Simulation summary

silicon in Pm-3m, No. 221, (111) in-plane biaxial strain of +2%
functional: GFN1-xTB (tight binding)
V/N: 17.8 Å^3/atom
measured: unstrained Si (Fd-3m): volume = 20.02 Å³/atom (diffraction)

hafnia in P6222, No. 180
functional: r2SCAN
V/N: 24.3 Å^3/atom
measured: HfO2 (P21/c): volume = 11.53 Å³/atom (diffraction)

Ti3CN2 in C2/m, No. 12
functional: r2SCAN
V/N: 9.7 Å^3/atom

BaCaZrTiO6 in F-43m
functional: PBEsol
V/N: 13.0 Å^3/atom